Calculated properties

Formula  Space group  Method  Volume [Å3/atom]  lab value
Rh2TeBr5  C2/m  r²SCAN+D4  25.8  -
CrB-type TiB  -  r2SCAN meta-GGA  10.6  TiB (Pnma): volume = 10.67 Å³/atom (diffraction)
Fe2B  Pnnm  DFT (PBE)  10.0  Fe2B (I4/mcm): volume = 9.24 Å³/atom (diffraction)
KCuPtS3  Cmcm  DFT (PBE)  21.3  -
RbCr2O4  P21/m  r²SCAN+U  14.0  -
Mn2FeGe2  Pnma  r2SCAN meta-GGA  14.6  -
RbPd2H2  I4/mmm  r2SCAN meta-GGA  17.0  -
Rb2SnCl6  Fm-3m  r²SCAN+rVV10  27.9  volume = 28.94 Å³/atom (diffraction)
Cs3Rb3Au2(N3)4  C2/m  r²SCAN+rVV10  22.0  -
KNaHgTe2  I-4m2  r2SCAN meta-GGA  33.6  -
RbNaS  P6_3/mmc  r²SCAN+rVV10  27.9  RbNaS (P4/nmm): volume = 27.78 Å³/atom (diffraction)
GdFeNi5Si4  Amm2  r2SCAN meta-GGA  12.6  -